Crystal	Symmetry	Case	Theory	Remark	Result	experimental value
Zr$_2$Ga$_3$	Fdd2	-	r²SCAN	-	E$_f$ -0.69 eV atom⁻¹	-
YAP (YAlO$_3$)	-	start: r²SCAN	G0W0@r²SCAN	-	smallest vertical quasi-particle gap at the G₀W₀ level with an r²SCAN reference 8.37 eV; minimum direct gap minus fundamental gap from G0W0 on top of r2SCAN 0.00 eV	-
Sr$_6$PdTi$_5$V$_{12}$O$_{48}$	P$\bar{1}$	-	r²SCAN	-	volume per atom 14.2 Å3/atom	-
BaNiO2	Cmcm, No. 63	-	the study of doping limits (r²SCAN+rVV10, against HSE06's band edges)	-	Fermi-level limit for hole doping, measured upward from the top of the valence band -1.19 eV; n-type doping limit below the CBM 0.70 eV	-
TlLa$_2$O$_2$	I4/mmm	-	GGA-PBEsol	-	E$_f$ -2.46 eV atom⁻¹	-
SrSO$_4$	P2$_1$/c	-	HSE06	-	calculated electronic band gap 8.01 eV	-
(001) Pd$_3$PbSn$_5$ surface	P4/nmm	-	the study of adsorption in HSE06 (starting from r²SCAN's structures)	-	HSE06 adsorption energy of H 0.25 eV; CO adsorption energy (HSE06) -0.90 eV; ΔE$_{ads}$(H) − ΔE$_{ads}$(CO) (HSE06) 1.16 eV	-
(010) Na$_7$Mg$_8$CdOF$_{23}$ surface	Pm	-	r²SCAN	-	surface energy γ 0.65 J/m²	-
Li4CaGd4Mg3Si4O16F8	P1	-	r²SCAN	-	volume per atom 11.3 Å3/atom	-
pyrochlore Sn$_2$Ta$_2$O$_7$	-	-	r²SCAN+rVV10	-	volume per atom 13.5 Å3/atom	volume 13.04 Å³/atom (diffraction)
(115) Ca$_2$MgPd$_{13}$Si$_2$ surface	P4/mmm	-	r²SCAN	-	surface energy γ 1.35 J/m²	-
In$_4$Nb$_7$Mo$_5$O$_{24}$	Amm2	-	r²SCAN	-	compression modulus 82 GPa	-
(0001) hexagonal Y$_2$O$_3$ surface	P$\bar{3}$m1	-	r²SCAN	-	semilocal EA 1.76 eV; ionization energy (IE) calculated with a semilocal XC functional 6.44 eV	Y2O3 (Ia-3): electron affinity 1.84 eV
Mg2SeS	P63/mmc	-	r²SCAN	-	E$_f$ -1.55 eV atom⁻¹	-
Ti$_9$Pt$_7$N$_2$	Pm$\bar{3}$m	non-spin-polarized	r²SCAN	-	volume per atom 14.4 Å3/atom	-
HfTaNbC3	C2/c	-	r²SCAN	-	compression modulus 299 GPa	-
Hf$_3$Zr$_3$O$_{10}$Se$_2$	Pc	-	r²SCAN+rVV10	-	modulus of rigidity 97 GPa; Young's modulus E 248 GPa	-
MnPt4	C2/m	-	r²SCAN	-	magnetic moment per atom 0.49 μB per atom	-
V$_3$Pd	P4/nmm	-	r²SCAN	-	maximum local magnetic moment 1.24 μB; magnetic polarization J 0.00 T; abs((N_↑ − N_↓)/(N_↑ + N_↓)) at E$_F$ 0.00 %; energy by which FM order is favored over the best competing order -20 meV per magnetic atom	-
BeCdSi$_2$As$_4$	I$\bar{4}$	substitutional boron on the silicon site	a hydrogen-like model (on r²SCAN's band mass)	a hydrogen-like estimate	distance of the deepest charge transition level from the closer band edge 0.03 eV; E$_A$ − E$_V$ 0.03 eV	-
Ca3Au4(BF4)2F24	P3	-	r²SCAN+rVV10	-	density 4.22 g/cc; ΔE vs. competing phases 27 meV/atom; E$_{coh}$ 3.68 eV atom⁻¹	-
Na$_3$Pr$_2$YO$_6$	Fddd	-	r²SCAN+rVV10	-	DOS effective mass of electrons m$_{de}$ 0.43 m0; hole density-of-states effective mass 8.80 m0; minimum interband spacing to the next-higher band over near-edge electron states 0.05 eV; m*$_e$ along the lightest axis 0.35 m0; heaviest principal electron mass 0.48 m0; energy separation between the CBM and the opposite-spin conduction band edge 0.00 eV	-
(010) Zn$_{26}$SnTe$_{27}$ surface	Cm	-	r²SCAN+rVV10	-	surface energy γ 0.39 J/m²	-
Cu3VO4	I-42m	-	r²SCAN	-	E$_f$ -1.34 eV atom⁻¹	-
TiFeSb	P63mc	-	r²SCAN	-	E$_f$ -0.26 eV atom⁻¹	-
CuCoO$_2$ delafossite	-	-	r²SCAN+U	-	modulus of rigidity 74 GPa; Young's modulus E 199 GPa	-
Sr$_{14}$Ni$_7$O$_{27}$	Immm	-	r²SCAN+U	-	magnetic moment per atom 0.04 μB per atom	-
CsTi$_{24}$N$_{27}$	P$\bar{3}$1m	-	r²SCAN	-	volume per atom 11.1 Å3/atom	-
KGeSi$_2$As$_3$	C2/m	-	r²SCAN+rVV10	-	volume per atom 25.8 Å3/atom	-
IrPTe	P213	-	r²SCAN+rVV10	-	E$_f$ -0.59 eV atom⁻¹	-
KXe$_{34}$F	P$\bar{6}$m2	-	rev-vdW-DF2	-	E$_f$ -0.19 eV atom⁻¹	-
CuInSe$_2$	P2/m	-	r²SCAN+rVV10	-	density 5.79 g/cc; ΔE vs. competing phases 77 meV/atom; E$_{coh}$ 3.51 eV atom⁻¹	CuInSe2 (I-42d): cohesive energy 3.239 eV per atom (heat of atomization); CuInSe2 (chalcopyrite, I-42d): density 5.65 g/cm³